Simulation summary

compound & symmetry & case & method & remark & result & lab value \\
\hline
diamond cubic Si & Fd-3m & (001) surface, 20.4 Å film, hydrogen-capped & HSE06@PBE & - & theoretical band gap 1.43 eV & bulk Si (diamond, Fd-3m): band gap = 1.14 eV \\
BAs & P6₃/mmc & sheet, 1 layer & DFT (LDA) & - & electron affinity 4.29 eV & - \\
CuPt-ordered GaInSb₂ & R3m & (11-20) face, 11.4 Å film & DFT-HSE06 & - & electron affinity 3.88 eV & - \\
Hf2ZrC3 & Immm & (001) surface, 14.7 Å film & DFT-PBE & - & work function 3.57 eV & - \\
Ge3Si7C2 & Cm & - & DFT-PBEsol & - & density of states within about 0.4 eV of the Fermi level 0.091 states/eV per atom & - \\
Sn₂Ag₃Zr₃ & P4mm & substitutional Al on the Sn site (next to 8 Ag and 4 Zr), 12.5% Al & DFT (LDA) & - & density of states within about 0.4 eV of the Fermi level 0.486 states/eV per atom & - \\
VNbN₂ & P-6m2 & substitutional Zr on the Nb site, 11.1% Zr & DFT-PBEsol & doubtful & density of states within about 0.4 eV of the Fermi level 0.239 states/eV per atom & - \\
W₃TaSe₄Te₄ & P3m1 & substitutional Br on the Te site (site 2 of 4), 1 in 12 & rVV10 & - & density of states within about 0.4 eV of the Fermi level 0.409 states/eV per atom & - \\
Ga4TeSe2S & P3m1 & Sb substituting for Se (site 1 of 2), 1 in 8 & DFT-r2SCAN & doubtful: it includes the strain energy of another functional's geometry & substitution energy 2.13 eV & - \\
SnSi₃C₄ & P-43m & - & PET-MAD-S 1.6 (machine-learned potential) & - & bulk modulus 191 GPa & - \\
WMoS2Te2 & - & sheet & DFT-r2SCAN & - & theoretical band gap 1.14 eV & - \\
L12 FeNi₃ & Pm-3m & (111) face, 6.0 Å film & vdW-DF-C09 & doubtful: it includes the strain energy of another functional's geometry & surface energy 2.85 J/m² & - \\
SnGeBi₄Te₈ & C2/m & - & rev-vdW-DF2 & - & mean spacing of the layers 13.87 Å & - \\
TiTaSi₂ & Cmmm & (100) face, 10.5 Å film & DFT (LDA) & - & mean distance to the nearest neighbour 2.542 Å; distance between the film's outermost nuclei 8.886 Å; shortest distance between two atoms 2.498 Å & - \\
Ge2SSe & Pmc21 & sheet, 4 layers & rVV10 & doubtful & ionization potential 4.55 eV & Ge2SSe (alloy, Pnma): ionisation energy = 5.6 eV (XPS) \\
β-GaSe & - & sheet, 3 layers & PBE+D4 & - & ionization potential 5.32 eV & GaSe (P-6m2): ionisation energy = 5.4 eV (ultraviolet photoemission in ultrahigh vacuum) \\